{"compound": "cubic TiNb3", "space_group": "Fm-3m, #225", "method": "MACE-MPA-0 (machine-learned potential)", "Hill shear modulus [GPa]": 6.61, "Hill-averaged Young's modulus [GPa]": 19.51, "C11 [GPa]": 170.4, "C12 [GPa]": 114.9, "C44 [GPa]": 0.95, "Voigt-Reuss-Hill Poisson ratio ν_VRH": 0.476, "lab value": "Ti0.25Nb0.75 (alloy, Im-3m): Young's modulus 104 GPa (298 K, dynamic impact)"}
{"compound": "cubic LiNbOsGe", "space_group": "F-43m, #216", "method": "GGA-PBEsol", "compression modulus [GPa]": 196}
{"compound": "orthorhombic TaW2Mo", "space_group": "Immm, #71", "system": "at 4 GPa", "method": "GGA-PBEsol", "remark": "without LO-TO splitting", "highest phonon wavenumber at q = 0 (without LO–TO splitting) [1/cm]": 259}
{"compound": "CuBiS2", "space_group": "Pnma", "system": "-0.8% uniaxial strain along [001]", "method": "r²SCAN", "mean atomic volume [Å³ per atom]": 22, "lab value": "unstrained CuBiS2 (Pnma): volume 21.81 Å³/atom (diffraction)"}
{"compound": "La2CoNiO6", "space_group": "R-3", "method": "HSE", "magnetic moment [μ_B/atom]": 0.3}
{"compound": "chalcopyrite lithium indium sulfide", "space_group": "I-42d, #122", "method": "r²SCAN0", "calculated E_g [eV]": 4.2, "lab value": "LiInS2 (Pna21): band gap 3.57 eV (298 K)"}
{"compound": "orthorhombic ordered Ba0.5Sr0.5PtGe3", "space_group": "Amm2, #38", "method": "GGA-PBEsol", "ΔE_f [eV/atom]": -0.7}
{"compound": "trigonal TiHg2Cu3", "space_group": "P-3m1, #164", "method": "PET-OMat-S (machine-learned potential)", "lowest ω_opt(Γ) (< 0 if imaginary) [1/cm]": 37.99}